Simulation summary

According to DFT-r2SCAN, BeHgMgS3 (Imm2) (-3% biaxial strain in the (001) plane) has a volume of 20.0 Å³ per atom.
According to DFT (LDA), AgCo2Hf (P4/mmm) (on the lattice of HfCo2Cu) has a density of states within about 0.2 eV of the Fermi level of 0.903 states/eV per atom, a mean Fermi velocity of 2.140 10⁵ m/s, a spin polarisation near the Fermi level of -59.43 % and a largest spin moment on one atom of 0.373 μB.
According to DFT-PBEsol, Li4RbCsAs2 (Pmm2) has a volume of 25.6 Å³ per atom.
At the PBEsol0 level, Cd2Pb3SeTe4 (R-3m) shows a volume of 29.6 Å³ per atom.
At the DFT-PBEsol level, GaInLa (P3m1) shows an elastic Debye temperature of 266.8 K.
At the DFT (LDA) level, HgCs2ClBr3 (Immm) (+1% biaxial strain in the (100) plane) shows an energy relative to the unstrained cell of 0.940 meV/atom and a mean in-plane stress, positive in tension of 0.420 GPa.
According to DFT-HSE06, Mg4SeTe3 (Pmn21) has a calculated band gap of 3.28 eV.
In experiments on CdSeO4 (phase not stated), the formation enthalpy is -633 kJ/mol (single crystal, 298 K). At the DFT-HSE06 level, CdSeO4 (Pmn21) (remark: doubtful: it includes the strain energy of another functional's geometry) shows a formation energy of -0.90 eV per atom.
According to DFT-r2SCAN, phi-AgIn2 (I4/mcm) (at 0.5 GPa) has a lowest optical phonon at the zone centre (negative if imaginary) of 46.44 cm⁻¹.
At the DFT-HSE06 level, CuScMgTe3 (P21/m) shows a calculated band gap of 1.06 eV.
At the SCAN+rVV10 level, Cd3HgTe4 (Amm2) shows an energy of mixing from CdTe and HgTe in the P42/mnm structure of 4.647 meV/atom.
According to DFT (LDA), AlLiCs2Cl6 (Fm-3m) has a mean electronic relative permittivity of 3.101, a long-wavelength refractive index (mean over directions) of 1.761 and a birefringence (extraordinary less ordinary index) of 0.000.
At the SevenNet-l3i5 (machine-learned potential) level, Sr2CdO3 (Imm2) (+1.6% biaxial strain in the (001) plane) (remark: without LO-TO splitting) shows a highest zone-center phonon of 415 cm⁻¹.
In the lab, Sr2SnO4 (Cmce) at ambient pressure shows an optical gap of 4.6 eV (roughly, at an unstated temperature, by optical absorption). At the DSH level, Sr2SnO4 (P21/m) (at 4 GPa) shows a calculated band gap of 6.01 eV.
At the optB88-vdW level, titanium trialuminide (Pmmm) (on the lattice of NiAl3) shows a density of states within about 0.2 eV of the Fermi level of 0.521 states/eV per atom and a mean Fermi velocity of 3.384 10⁵ m/s.
At the DFT (LDA) level, Zn2InNi2Ca (P-3m1) shows a bulk modulus of 81 GPa.